Simulation summary

- Mo3WS3Se5 [#156], under +1.5% shear between [0001] and [1-100]: PBE+D3(BJ) calculated direct gap E_g,dir 0.428 eV
- TiHfO4 [#14], +2% strain along [100], no Poisson relaxation: r2SCANh calculated direct gap E_g,dir 3.426 eV
- GaB4P5 [#8]: PBE+D3(BJ) calculated direct gap E_g,dir 0.541 eV
- In3GaAl2N6 [P3m1]: DFT (PBE) calculated direct gap E_g,dir 0.451 eV
- rutile GeO2 [#136], uniaxial strain ε = -1% along [100]: HSE06+D3(BJ) calculated direct gap E_g,dir 3.572 eV [experiment: unstrained GeO2 (rutile, P42/mnm): band gap 4.68 eV (10 K, optical absorption)]
- 6H-SiC: GW (G0W0@PBEsol) calculated direct gap E_g,dir 4.059 eV [experiment: SiC (cubic, F-43m): smallest direct gap 6.0 eV (300 K)]
- Mg3PSb [#156], under 6 GPa pressure: RPBE calculated direct gap E_g,dir 1.018 eV
- tetragonal ZrOS [P4/nmm], -3.6% biaxial strain in the (110) plane: hybrid DFT (HSE06) calculated direct gap E_g,dir 1.601 eV
- InScN2 [#123], uniaxial strain ε = -2% along [110]: HSEsol calculated direct gap E_g,dir 2.117 eV
- Sn3SSe5 [#156], uniaxial strain ε = -4.5% along [0001]: DFT (PBE) calculated direct gap E_g,dir 0.535 eV [experiment: unstrained Sn3SSe5 (alloy, P-3m1): optical gap 1.41 eV (300 K, piezoreflectance)]
- hexagonal LaCl3 [#176], biaxial ε_∥ = -2.4%, (0001) plane: HSE06@PBE calculated direct gap E_g,dir 6.826 eV [experiment: unstrained LaCl3 (P63/m): band gap 7.0 eV]
- AlF3 [Pm-3m], -2% biaxial strain in the (001) plane: DFT (LDA) calculated direct gap E_g,dir 8.685 eV [experiment: unstrained AlF3 (R-3c): band gap 11.0 eV (approximate value)]